Computed values

| Crystal | Symmetry | Method | Remark | Calculated band gap Eg [eV] | lab value |
|---|---|---|---|---|---|
| FeTa2O6 | P42/mnm, tetragonal | hybrid DFT (HSE06) | - | 2.5 | - |
| Th3N4 | R-3m, rhombohedral | r2SCANh | - | 2.4 | band gap 1.7 eV |
| BeSnSb2 | I-42d, tetragonal | HSEsol | - | 0.5 | - |
| Al5As3Se3 | Pmm2, orthorhombic | r2SCAN+rVV10 | - | 1.6 | - |
| CrMnSi2 | P21, monoclinic | DFT (r2SCAN) | - | 0.0 | - |
| Bi2Sn3Se6 | R-3m | hybrid DFT (HSE06) | - | 0.4 | - |
| Ba2TeCl2 | P-3m1, trigonal | DFT (r2SCAN) | - | 3.3 | - |
| Gd2ZrO5 | Cmcm, orthorhombic | hybrid DFT (HSE06) | - | 5.5 | - |
| Rb3Ag3Bi2 | R-3m | hybrid DFT (HSE06) | - | 1.5 | - |
| Cr3BO6 | Pnma, orthorhombic | hybrid DFT (HSE06) | - | 4.2 | - |
| Cu2MgSiTe3S | Cm, monoclinic | hybrid DFT (HSE06) | - | 1.8 | - |
| CdZn2Te3 | Cc, monoclinic | G0W0 with spin-orbit coupling | - | 2.0 | - |
| Li2HfWO6 | R3, rhombohedral | hybrid DFT (HSE06) | - | 4.7 | - |
| C6H12PN3 | R3m, rhombohedral | hybrid DFT (HSE06) | - | 5.1 | - |
| beta-Ga2O3 | C2/m, monoclinic | hybrid DFT (HSE06) | - | 4.2 | band gap 4.6 eV (β) |
| Cu13Ga2 | P-1, triclinic | DFT (r2SCAN) | - | 0.0 | - |
| Tm2S3 | Ia-3, cubic | hybrid DFT (HSE06) | 4f levels left out | 3.2 | Tm2S3 (cubic): band gap 2.43 eV |
| Li3Ba3Cu4N4 | Immm, orthorhombic | hybrid DFT (HSE06) | - | 0.0 | - |
| Sm3IrGe2 | Pnma, orthorhombic | hybrid DFT (HSE06) | 4f levels left out | 0.0 | - |
| Au2I3Cl | P-1 | hybrid DFT (HSE06) | - | 0.8 | - |
| AgGa2Te3I | P1, triclinic | DFT (r2SCAN) | - | 1.6 | - |
| Sr3CaTi4O12 | Pm, monoclinic | DFT (PBEsol) | - | 2.1 | - |
| NaMgAs | P4/nmm, tetragonal | hybrid DFT (HSE06) | - | 1.8 | - |
| BaAl(BO3)F2 | P63/m | hybrid DFT (HSE06) | - | 8.3 | BaAl(BO3)F2 (P-62c): optical gap 7.52 eV (UV absorption edge) |
| Rb2NaScF6 | Fm-3m | hybrid DFT (HSE06) | - | 9.4 | - |
| GeI3 | Pnma, orthorhombic | hybrid DFT (HSE06) | - | 2.7 | - |
| Ca2PF | R-3m, rhombohedral | DFT (r2SCAN) | - | 1.7 | - |
| Cs2GeCl6 | Fm-3m, cubic | r2SCAN+rVV10 | - | 2.5 | - |
| Li3AgSe2 | Ibam | hybrid DFT (HSE06) | - | 3.1 | - |
| zinc-blende CdO | - | hybrid DFT (HSE06) | - | 1.0 | CdO (Fm-3m): optical gap 2.1 eV (mostly optical gaps, may exceed electronic gap) |
| ScAl3N4 | Cm | DFT (r2SCAN) | - | 4.3 | - |
| Pb3CdSe4 | Pm-3m, cubic | hybrid DFT (HSE06) | - | 0.0 | - |